formula	symmetry	system	method	remark	result	lab value
NbReS2Se2	P-6m2	+2% uniaxial strain along [1-100]	LDA+SOC	-	density of states within about 0.2 eV of the Fermi level 0.739 states/eV per atom	-
Ta₃V₇Si₆	No. 189	-	PET-MAD-S 1.6 (machine-learned potential)	-	volume 14 Å³/atom	-
Hf₂GeSiO₈	No. 82	+3% biaxial strain in the (110) plane, other dimensions held	HSE06@PBE	-	calculated band gap 5.9 eV	-
AsFeNi2O6	R3	-	MACE-MPA-0 (machine-learned potential)	-	bulk modulus 211 GPa	-
KGaSSe	-	sheet	HSE06	doubtful: this k-mesh is coarse for a metal	work function 6.0 eV	-
monoclinic hafnium oxide	-	at 9 GPa	PET-MAD-S 1.6 (machine-learned potential)	-	volume 11 Å³/atom	HfO2 (P21/c) at ambient pressure: volume 11.53 Å³/atom (diffraction)
Zr2NbSiO8	Cmmm	-	MACE-MPA-0 (machine-learned potential)	-	lowest optical phonon at the zone centre (negative if imaginary) -82.61 cm⁻¹	-
Ca2BiNbO6	Pmm2	-	revTPSS	-	calculated smallest direct gap 2.029 eV	-
SrAl₂HfO₆	No. 155	-	RPBE	-	volume 11 Å³/atom	-
tetragonal ZrOS	P4/nmm	-1% uniaxial strain along [110]	PBEsol	-	volume 13 Å³/atom	unstrained ZrOS (P213): volume 15.40 Å³/atom (diffraction)
CsRbPbCl6	F-43m	-	PBEsol	-	density 3.868 g/cm³; mean distance to the nearest neighbour 2.784 Å; lattice constant a 10.31 Å; mean distance from the Pb site to its 6 nearest neighbours 2.538 Å	-
B31 nickel monosilicide	-	-0.5% uniaxial strain along [010]	MS2	-	density of states within about 0.2 eV of the Fermi level 0.248 states/eV per atom	-
Mn₂Co₅Pt₃	No. 156	-	PET-OMat-S (machine-learned potential)	-	volume 13 Å³/atom	-
TaCr₃VN₅	No. 8	-	SCAN	-	density of states within about 0.2 eV of the Fermi level 0.706 states/eV per atom	-
Pb₂ZrHfO₆	No. 160	-	PBE	-	formation energy -2.5 eV/atom	-
BaSrZr₂O₆	No. 225	+1.6% biaxial strain in the (111) plane	PBEsol	-	volume 15 Å³/atom	-
AlCu	No. 166	+1% biaxial strain in the (10-10) plane	PBE	-	volume 14 Å³/atom	unstrained AlCu (C2/m): volume 14.03 Å³/atom (diffraction)
beta-sodium disulfide	No. 194	at 6 GPa	optB88-vdW	doubtful	hole mass (harmonic mean over directions) 0.876 m_e	-
Ba₂ZrTiS₆	No. 164	-2.4% biaxial strain in the (11-20) plane	rev-vdW-DF2	-	energy relative to the unstrained cell 9.755 meV/atom; mean in-plane stress, positive in tension -2.619 GPa	-
Mn₂FeCo	No. 99	-1.5% biaxial strain in the (110) plane	PBE	-	lattice constant a 2.807 Å; lattice constant c 5.692 Å; density 8.319 g/cm³; mean distance to the nearest neighbour 2.405 Å; shortest distance from Mn to its first shell of neighbours 2.408 Å; longest distance from Mn to its first shell of neighbours 2.489 Å	-
1T-tantalum diselenide	-	-2.25% biaxial strain in the (0001) plane, other dimensions held	PBE+D3(BJ)	-	lowest optical phonon at the zone centre (negative if imaginary) 159.3 cm⁻¹	-
sodium lanthanum sulfide	No. 166	-	PBE	doubtful: it includes the strain energy of another functional's geometry	energy relative to the I41/amd structure -1.85 meV/atom	-
InGaPSb	Pmm2	-	PBE	-	volume 28 Å³/atom	-
cubic trivanadium silicide	-	+2% biaxial strain in the (001) plane, other dimensions held	PBEsol	-	density of states within about 0.2 eV of the Fermi level 1.492 states/eV per atom	-